Calculated properties

At the GGA-PBE level, monoclinic Li2ZrO3 in C2/c (+1% biaxial strain in the (001) plane, other dimensions held) shows an electron effective mass of 0.79 mₑ.
According to r²SCAN, pyrite-type CuS$_2$ has a DOS within ~0.4 eV of E$_F$ of 0.498 states/eV per atom.
At the GGA-PBEsol level, SnSi4C5 in R3m (-0.75% biaxial strain in the (10-10) plane) shows an electron effective mass of 0.36 mₑ.
At the GFN1-xTB (tight binding) level, zinc-blende BP in F-43m shows a Voigt–Reuss–Hill shear modulus of 135.0 GPa, a Hill-averaged Young's modulus of 317.3 GPa, a c$_{11}$ of 304.5 GPa, a c$_{12}$ of 92.01 GPa, a c$_{44}$ of 158.4 GPa and a VRH Poisson's ratio of 0.175. As measured, it has a shear modulus of 136 GPa, a Young's modulus of 324 GPa, a C11 of 354 GPa (single crystal, picosecond interferometry at room temperature), a C12 of 100 GPa (293 K), a C44 of 160 GPa (zincblende, 298 K, Brillouin scattering) and a Poisson's ratio of 0.19.
According to optB88-vdW, GeSi3 in P21/m has a cell volume per atom of 22 Å³/atom.
At the GGA-PBEsol level, rock-salt LaTe (ε$_{biax}$ = +0.75% in the (110) plane) shows a DOS within ~0.2 eV of E$_F$ of 0.684 states/eV per atom, a ⟨v$_F$⟩ of 6.482 10⁵ m/s, a ΔE vs. the undeformed cell of 1.037 meV per atom and an avg. in-plane stress (+ = tension) of 0.691 GPa.
According to GGA-PBEsol, rhombohedral ScZnAlO$_4$ in #160 (ε$_{biax}$ = -3% in the (0001) plane) has a softest optical mode frequency at q = 0 (negative if unstable) of 102.9 1/cm.
According to GGA-PBE, zinc-blende GaAs in #216 (ε$_{biax}$ = -2% in the (001) plane) has a ΔE vs. the undeformed cell of 6.731 meV per atom and an avg. in-plane stress (+ = tension) of -2.277 GPa.
According to DFT-LDA, Cr3GeO8 in Pmmm (on the lattice of Cr3SiO8) has a magnetic moment per atom of 0.5 Bohr magnetons per atom.
At the GGA-PBE level, orthorhombic MnCoPdNi in #25 (ε$_{biax}$ = -2% in the (001) plane) shows a lattice constant a of 2.628 Å, a b lattice parameter of 3.534 Å, a lattice parameter c of 5.399 Å, a calculated density of 9.240 g/cc, an average distance from each atom to its closest neighbor of 2.505 Å and a min. Pd–1NN distance of 2.608 Å.
At the GGA-PBE level, monoclinic InGaSb$_2$ in #8 (remark: doubtful) shows a ⟨v$_F$⟩ of 8.618 10⁵ m/s.
At the PBE0@PBE level, monoclinic NaH$_4$BO$_4$ in #14 (at p = 1 GPa) shows a calculated min. direct gap of 7.899 eV.
According to vdW-DF-C09, Sn3C2Ge in Imm2 has a formation energy from the elements of 0.7 eV/atom.
At the GGA-PBE level, hexagonal TiCo$_2$ in #194 shows a formation energy from the elements of -0.3 eV/atom.
At the optB88-vdW level, orthorhombic AlOCl in #59 shows a cell volume per atom of 15 Å³/atom. Experiment gives it a volume of 16.71 Å³/atom (diffraction).
At the PW91 level, cubic GeTe in #216 shows a formation energy from the elements of 0.2 eV/atom. In experiments on GeTe (R3m), the formation enthalpy is -7.8 kcal/mol, or -0.169 eV/atom (298 K).
According to PET-MAD-S 1.6 (machine-learned potential), B1 CsBr has a cell volume per atom of 49 Å³/atom.
At the GGA-PBEsol level, L12 MnNi$_3$ in #221 shows a cell volume per atom of 11 Å³/atom. In experiments on it, the volume is 11.60 Å³/atom (diffraction).
According to r²SCAN+D3(BJ), triclinic TaNbW$_2$S$_8$ in #1 (ε$_{biax}$ = -3% in the (100) plane) has a cell volume per atom of 18 Å³/atom.
According to GFN1-xTB (tight binding), trigonal WMo$_3$S$_4$Se$_4$ in #156 (ε$_{biax}$ = -1% in the (0001) plane) (remark: doubtful: it relaxed to a cell whose proportions differ from the given one's by over 8%) has a reciprocal of the direction-averaged inverse hole effective mass of 1.284 mₑ, a ΔE vs. the undeformed cell of 2.159 meV per atom and an avg. in-plane stress (+ = tension) of -1.887 GPa.
At the DFT-LDA level, hexagonal Ta$_2$VN$_3$ in #174 (ε$_{biax}$ = -2.25% in the (0001) plane) shows a lattice constant a of 4.943 Å, a lattice parameter c of 2.833 Å, a calculated density of 12.60 g/cc, an average distance from each atom to its closest neighbor of 2.013 Å, a min. V–1NN distance of 2.039 Å and a largest V–ligand distance in the first coordination shell of 2.039 Å.
At the GGA-PBEsol level, FePt2Cu in Pmmm (+1% uniaxial strain along [010]) shows a lattice constant a of 3.557 Å, a b lattice parameter of 3.912 Å, a lattice parameter c of 3.885 Å, a calculated density of 15.65 g/cc, an average distance from each atom to its closest neighbor of 2.634 Å and a min. Fe–1NN distance of 2.634 Å. In experiments on unstrained FePt2Cu (tulameenite, P4/mmm), the density is 15.6 g/cm³ (calculated from lattice constants, X-ray cell).
At the GGA-PBE level, tetragonal PbSi$_4$C$_5$ in #82 shows a calculated E$_{gap}$ of 1.9 eV.
According to HSE06@PBE, tetragonal HfZrO$_4$ in #88 has a calculated min. direct gap of 6.305 eV.